First-principles data

Experiment gives unstrained BaTiO3 (P4mm) a smallest direct gap of 3.05 eV (298 K, optical absorption). When BaTiO3 (C2221) (+2.4% biaxial strain in the (001) plane) is calculated with HSEsol, the computed smallest direct gap is 3.455 eV.

We ran rSCAN on SbGaAs$_{2}$ (P3m1) (remark: doubtful: it includes the strain energy of another functional's geometry) and found that its formation energy is -0.04 eV per atom.

When ordered Cd$_{0.5}$Zn$_{0.5}$Se (P3m1) is calculated with PBE+D3(BJ), the hole mass (harmonic mean over directions) is 0.250 m_e.

When Bi3SbTe6 (R3m) (-1.5% biaxial strain in the (0001) plane, other dimensions held) is calculated with HSE03, the computed band gap is 0.56 eV.

We ran DFT-PBEsol on SnCd4SeTe4 (R3m) and found that its density of states within about 0.2 eV of the Fermi level is 0.174 states/eV per atom.

We ran DFT (LDA) on Sb (R$\bar{3}$m) (remark: doubtful: it includes the strain energy of another functional's geometry) and found that its energy relative to the R-3m structure is -8.94 meV/atom.

When CuCo$_{2}$BiO$_{4}$ (C2/m) (at 15 GPa) is calculated with DFT-PBEsol, the longest distance from Cu to its first shell of neighbours is 2.072 Å and the change in volume is -7.304 %.

When Nb4BPTe2 (P-3m1) (+1.5% biaxial strain in the (0001) plane, other dimensions held) is calculated with DFT-PBE, the density of states within about 0.2 eV of the Fermi level is 0.581 states/eV per atom and the mean in-plane stress, positive in tension is 3.923 GPa.

When Fe2CoNi (P4/mmm) (-0.5% biaxial strain in the (001) plane) is calculated with DFT-PBE, the lattice constant a is 2.877 Å, the density is 8.267 g/cm³, the mean distance to the nearest neighbour is 2.462 Å, the shortest distance from Co to its first shell of neighbours is 2.459 Å and the longest distance from Co to its first shell of neighbours is 2.877 Å.

When ordered Sc$_{0.5}$In$_{0.5}$N (Pmn2$_{1}$) ([001] axis strained uniaxially by +2.4%) is calculated with r2SCAN+D3(BJ), the hole mass (harmonic mean over directions) is 1.016 m_e, the energy relative to the unstrained cell is 2.126 meV/atom and the uniaxial stress, positive in tension is 2.012 GPa.

We ran DFT-PBEsol on ordered Hf$_{0.25}$Ti$_{0.75}$Si (Pm) ([001] axis strained uniaxially by -1.2%) and found that its computed band gap is 0.00 eV.

When Sb$_{2}$OSe$_{2}$ (P4/nmm) ([100] axis strained uniaxially by -1%) is calculated with PBE+D4, the energy relative to the unstrained cell is 0.638 meV/atom and the uniaxial stress, positive in tension is -0.897 GPa.

We ran DFT-PBE on HfTiV2O8 (Cmm2) (+1.2% uniaxial strain along [100]) and found that its density of states within about 0.4 eV of the Fermi level is 0.367 states/eV per atom, its largest spin moment on one atom is 1.154 μB, its energy relative to the unstrained cell is 1.545 meV/atom and its uniaxial stress, positive in tension is 3.842 GPa.

We ran DFT-r2SCAN on Sn5Si3 (Cm) and found that its formation energy is 0.16 eV per atom.

We ran DFT-PBE on TiGeSi$_{2}$N$_{4}$O$_{2}$ (P1) (under uniaxial strain of +2% in the [010] direction, other dimensions fixed) and found that its computed smallest direct gap is 2.629 eV.

In the lab, CuSbSe2 (Pnma) shows a formation enthalpy of -0.2552 eV/atom (powder, 298 K, EMF). When CuSbSe2 (R3m) is calculated with DFT (LDA), the formation energy is 0.03 eV per atom.